Computed values

B2 C1 Ni2 U1 (I4/mmm) was studied in optB86b-vdW, where its average volume per atom equals 10.6 Å3/atom.

Ta3Co5 (Cmmm) (at 8 GPa) was studied in PBEsol, where its average volume per atom equals 12.4 Å3/atom.

Within r2SCAN, Co1 Cr1 P1 Pt4 (P4/mmm) (remark: doubtful) is found to have an average volume per atom of 14.6 Å3/atom.

Cl1 Ga1 S1 (Amm2) (-0.75% (001) biaxial strain) was studied in r²SCAN+D3(BJ), where its average volume per atom equals 25.5 Å3/atom.

ordered Sc0.75In0.125Ga0.125N (C2) was studied in PBEsol, where its average volume per atom equals 11.2 Å3/atom.

3R-MoSe2 (+2% axial strain in the [0001] direction) was studied in PET-OMat-S+D3(BJ) (machine-learned potential), where its average volume per atom equals 20.0 Å3/atom.

Within PET-OMat-S (machine-learned potential), Cr1 Ta11 (Cmmm) (+1.6% (100) biaxial strain) is found to have an average volume per atom of 17.9 Å3/atom.

Cu1 F6 Ga1 Rb1 (P312) was studied in PBEsol, where its average volume per atom equals 16.3 Å3/atom.

Within PBEsol, Ge5 Sr1 Te6 (C2/m) is found to have an average volume per atom of 27.5 Å3/atom.

Within PBEsol, Au8 Bi1 In2 (P-1) (+0.8% (100) biaxial strain) is found to have an average volume per atom of 19.7 Å3/atom.

Ag2 Ge1 S2 Se2 Sr1 (P1) (P1 configuration, 56% heteroatomic pairs) was studied in r2SCAN, where its average volume per atom equals 24.2 Å3/atom.

Au6 Cu1 In2 (C2/m) was studied in r2SCAN, where its average volume per atom equals 17.8 Å3/atom.

Al3 Hf2 Ni1 (R-3m) was studied in LDA, where its average volume per atom equals 15.4 Å3/atom.

Within HSE06, Eu2Zn7Al (P-4m2) (-1% uniaxial strain along [110]) is found to have an average volume per atom of 20.4 Å3/atom.

Within r2SCAN, Co1 Fe3 N4 (Pc) is found to have an average volume per atom of 9.3 Å3/atom.

C7H5BrO2 (P2_1) was studied in r²SCAN+D3(BJ), where its average volume per atom equals 10.8 Å3/atom.

CdSn3O4 (I4mm) (at 6 GPa) was studied in MACE-MPA-0+D3(BJ) (machine-learned potential), where its average volume per atom equals 15.3 Å3/atom.

Within MACE-MPA-0 (machine-learned potential), ordered In0.5Ga0.5BN2 (P1) is found to have an average volume per atom of 9.3 Å3/atom.

MgY2Ni9 (R3m) (+1.5% biaxial strain in the (10-10) plane) was studied in r2SCAN (remark: doubtful), where its average volume per atom equals 13.8 Å3/atom.

Within r²SCAN+rVV10, SnWSe4 (C2/m) is found to have an average volume per atom of 24.3 Å3/atom.

Within PET-OMat-S (machine-learned potential), Ge1 Hf5 Ni4 (P4/mmm) is found to have an average volume per atom of 16.5 Å3/atom.

Hf1 Pt1 Rh1 Zn1 (I-4m2) was studied in r2SCAN, where its average volume per atom equals 15.5 Å3/atom.

Within PBEsol, Ge1 Li2 Te3 (Cc) is found to have an average volume per atom of 27.7 Å3/atom.

Within r2SCAN, TaMo2B2 (P4/mbm) is found to have an average volume per atom of 11.8 Å3/atom.

C18H10Cl2O2S2 (P-1) (at 2 gigapascals) was studied in r²SCAN+D3(BJ), where its average volume per atom equals 9.9 Å3/atom. In the lab, C18H10Cl2O2S2 (P-1) at ambient pressure shows a volume of 11.20 Å³/atom (130 K, diffraction).

T1-Mo5Si3 (+0.75% axial strain in the [110] direction) was studied in PBEsol, where its average volume per atom equals 14.1 Å3/atom. In the lab, unstrained Mo5Si3 (I4/mcm) shows a volume of 14.17 Å³/atom (diffraction).

Au1 In1 Pd4 (C2/m) was studied in r2SCAN, where its average volume per atom equals 16.1 Å3/atom.

Within PET-OMat-S (machine-learned potential), ordered Hf0.5Zr0.5O2 (P-4m2) is found to have an average volume per atom of 11.4 Å3/atom.

HRhS2 (Pmn21) (-1.6% biaxial strain in the (010) plane) was studied in r²SCAN+D3(BJ), where its average volume per atom equals 15.4 Å3/atom.

Within HISS+SOC, Nb1 Ni4 (I4/m) is found to have an average volume per atom of 11.5 Å3/atom.

Hf2 Mn1 (I4/mmm) was studied in vdW-DF-cx, where its average volume per atom equals 17.3 Å3/atom.

P1 Sc5 Se4 (I4/m) (at 4 gigapascals) was studied in r2SCAN, where its average volume per atom equals 19.4 Å3/atom.